{"formula": "Rb6BiAs", "sg": "P4/mmm", "case": "at 1.5 GPa", "xc": "GGA-PBE", "ΔV/V0 [%]": -10.71}
{"formula": "NbWS2Te2", "sg": "P3m1", "case": "+1.6% uniaxial strain along [1-100]", "xc": "GGA-PBEsol", "DOS within ~0.2 eV of EF [states/eV per atom]": 0.635}
{"formula": "La5Pb3", "sg": "P6_3/mcm", "xc": "GGA-PBE", "V/N [Å³ per atom]": 35.6}
{"formula": "Ca2SbVO6", "sg": "I4/m", "xc": "DFT-LDA", "net magnetic moment μ [μ_B/atom]": 0.16}
{"formula": "SrPbTi2O6", "sg": "Pmm2", "lab value": "Pb0.5Sr0.5TiO3 (alloy): refractive index 2.27 (film, at 532 nm)", "xc": "GGA-PBE", "softest optical mode frequency at q = 0 (negative if unstable) [1/cm]": 74.55, "average electronic part of the relative permittivity": 5.387, "n∞ (orientational average)": 2.321}
{"formula": "BiSbSeTe2", "sg": "Imm2", "xc": "PBEsol+D3", "DOS within ~0.2 eV of EF [states/eV per atom]": 0.648}
{"formula": "CdSnSe2", "sg": "P4/nmm", "xc": "rev-vdW-DF2", "V/N [Å³ per atom]": 26.8}
{"formula": "ordered HfSi1.5Ge0.5C2", "sg": "R3m", "case": "-1.5% biaxial strain in the (0001) plane", "xc": "rev-vdW-DF2", "DOS within ~0.2 eV of EF [states/eV per atom]": 0.187, "energy relative to the unstrained structure [meV/atom]": 6.901, "average in-plane stress (tensile positive) [GPa]": -5.476}
{"formula": "silicon monophosphide", "case": "sheet, on the lattice of GeP", "xc": "GGA-PBEsol", "E_vac − E_VBM [eV]": 5.74}
{"formula": "Ga2AlP3", "sg": "P3m1", "case": "+2% uniaxial strain along [0001]", "xc": "GFN1-xTB (tight binding)", "V/N [Å³ per atom]": 22.4}
{"formula": "zinc blende aluminum monophosphide", "lab value": "smallest direct gap 3.63 eV (zincblende, 4 K, optical)", "xc": "GW (G0W0@PBE)", "calculated smallest valence-to-conduction band gap at the same k-point [eV]": 3.946}
{"formula": "ordered CsPbCl1.5Br1.5", "sg": "Pmmm", "xc": "SevenNet-0 (machine-learned potential)", "remark": "without LO-TO splitting", "maximum zone-center phonon frequency (no LO-TO splitting) [1/cm]": 200}
{"formula": "InGa4AlN6", "sg": "P3m1", "xc": "GFN1-xTB (tight binding)", "stiffness matrix element C44 [GPa]": 37.83}
{"formula": "ordered AlSb0.75As0.25", "sg": "Amm2", "xc": "GGA-PBE", "softest optical mode frequency at q = 0 (negative if unstable) [1/cm]": 51.07}
{"formula": "Cd2HgZnS4", "sg": "P3m1", "case": "+0.8% biaxial strain in the (0001) plane", "xc": "GGA-PBE", "V/N [Å³ per atom]": 24.9}
{"formula": "In2Ga2SSe3", "sg": "P3m1", "xc": "PBE+D3(BJ)", "lattice constant a [Å]": 3.847, "unit-cell parameter c [Å]": 16.26, "volumetric mass density [g/cm³]": 5.086, "average nearest-neighbour interatomic distance [Å]": 2.542}
{"formula": "defect chalcopyrite cadmium gallium telluride", "xc": "HSE06@PBE", "calculated E_gap [eV]": 1.66}
{"formula": "ordered Sn0.0625Ge0.0625Si0.875", "sg": "P-4m2", "xc": "SevenNet-l3i5 (machine-learned potential)", "softest optical mode frequency at q = 0 (negative if unstable) [1/cm]": 94.85}
{"formula": "GaIn5N6", "sg": "P3m1", "case": "+1.5% biaxial strain in the (11-20) plane", "xc": "GGA-PBE", "lattice constant a [Å]": 3.553, "unit-cell parameter c [Å]": 17.42, "volumetric mass density [g/cm³]": 6.432, "average nearest-neighbour interatomic distance [Å]": 2.136, "d_min(In–first shell) [Å]": 2.171, "maximum first-shell In–neighbour separation r_max [Å]": 2.226}
{"formula": "MgZnSiGeO6", "sg": "R3", "case": "-0.5% uniaxial strain along [0001]", "xc": "PET-OMat-S (machine-learned potential)", "V/N [Å³ per atom]": 9.7}
{"formula": "CsI", "sg": "Fm-3m", "case": "+2% biaxial strain in the (111) plane", "lab value": "unstrained CsI (Pm-3m): volume 47.62 Å³/atom (diffraction)", "xc": "GGA-PBEsol", "V/N [Å³ per atom]": 56.2}
{"formula": "RhCo11", "sg": "Pmm2", "case": "+3% biaxial strain in the (100) plane", "xc": "MACE-MPA-0 (machine-learned potential)", "energy relative to the unstrained structure [meV/atom]": 22.12, "average in-plane stress (tensile positive) [GPa]": 10.11}
{"formula": "LaYO3", "sg": "P3m1", "case": "+3% biaxial strain in the (0001) plane, other dimensions held", "xc": "PET-MAD-S 1.6 (machine-learned potential)", "energy relative to the unstrained structure [meV/atom]": 26.70, "average in-plane stress (tensile positive) [GPa]": 8.908}
{"formula": "ordered KBeAs0.5Sb0.5", "sg": "P-6m2", "xc": "GGA-PBEsol", "heat of formation [eV atom⁻¹]": -0.26}
{"formula": "Na2Si2O5", "sg": "P4/mmm", "case": "-0.5% biaxial strain in the (100) plane", "lab value": "unstrained Na2Si2O5 (P21/c): volume 12.80 Å³/atom (diffraction)", "xc": "r²SCAN", "V/N [Å³ per atom]": 9.5}
{"formula": "CrTiN2", "sg": "P4/mmm", "case": "+3.6% uniaxial strain along [001]", "xc": "GGA-PBE", "DOS within ~0.2 eV of EF [states/eV per atom]": 0.360, "mean Fermi speed [10⁵ m/s]": 5.378, "near-EF spin polarization [%]": -8.55, "largest on-site spin moment [μ_B]": 2.307}
{"formula": "anatase (titanium(IV) oxide)", "lab value": "volume 11.37 Å³/atom (298 K, diffraction)", "xc": "GGA-PBE", "V/N [Å³ per atom]": 11.7}
{"formula": "ZnSnO2", "sg": "P4mm", "xc": "r²SCAN+D3(BJ)", "directional harmonic mean hole mass ⟨1/mh*⟩⁻¹ [m₀]": 0.877}
{"formula": "Nb3ZrCN3", "sg": "Pm", "case": "+2.4% biaxial strain in the (001) plane", "xc": "GGA-PBEsol", "maximum first-shell Zr–neighbour separation r_max [Å]": 2.311, "lattice strain perpendicular to the (001) planes [%]": -1.335}
{"formula": "aluminium trichloride", "sg": "C2/m", "case": "-2.25% biaxial strain in the (001) plane, other dimensions held", "lab value": "unstrained AlCl3 (C2/m): refractive index 1.56 (at 589 nm)", "xc": "PBE+D3(BJ)", "softest optical mode frequency at q = 0 (negative if unstable) [1/cm]": 119.7, "average electronic part of the relative permittivity": 3.190, "n∞ (orientational average)": 1.786}
{"formula": "octalithium plumbate", "sg": "R-3", "case": "at 2.5 GPa", "xc": "r²SCAN", "electron band mass [m₀]": 0.79}
{"formula": "ZrO2", "sg": "P42/nmc", "case": "+2.4% uniaxial strain along [001], other dimensions held", "lab value": "unstrained ZrO2 (tetragonal, P42/nmc): highest zone-centre phonon 648 cm⁻¹ (powder, Raman spectroscopy)", "xc": "RPBE", "remark": "without LO-TO splitting", "maximum zone-center phonon frequency (no LO-TO splitting) [1/cm]": 607}